Calculated properties

compound; space group; case; functional; volume [Å³/atom]; measured
rock-salt YN; Fm-3m; -; PBEsol; 14.3; volume = 14.65 Å³/atom (diffraction)
fcc Cu; -; ε_biax = +1.5% in the (001) plane; MEAM (force field); 11.9; unstrained Cu (Fm-3m): volume = 11.81 Å³/atom (diffraction)
YHg₂; P6/mmm, no. 191; -; MS2; 23.4; volume = 23.23 Å³/atom (diffraction)
HfSnC₂; P-4m2, no. 115; -; r²SCAN; 16.1; -
CsCl-type MgRh; -; -; PBEsol; 14.6; volume = 14.88 Å³/atom (diffraction)
TiNiSi; F-43m; at 15 GPa; PBEsol; 13.0; TiNiSi (Pnma) at ambient pressure: volume = 13.19 Å³/atom (diffraction)
BN; F-43m, no. 216; -; PBEsol; 5.9; volume = 5.91 Å³/atom (diffraction)
SnCdZnTe3; P3m1; -; PBEsol; 34.9; -